Computed values

B$_4$BeZr in Cmmm, no. 65 was studied in DFT (r2SCAN), where its mean atomic volume equals 8.7 Å^3/atom. Within r2SCAN+D4, AlN$_4$Cl$_3$ in C2/c is found to have a mean atomic volume of 23.4 Å^3/atom. NaCu6As3 in P31m was studied in DFT (r2SCAN), where its mean atomic volume equals 17.6 Å^3/atom. Within DFT (PBE), BK$_3$P$_2$ in Immm, no. 71 is found to have a mean atomic volume of 30.4 Å^3/atom. When BK3P2 (C2/c) is measured, the volume is 29.20 Å³/atom (diffraction).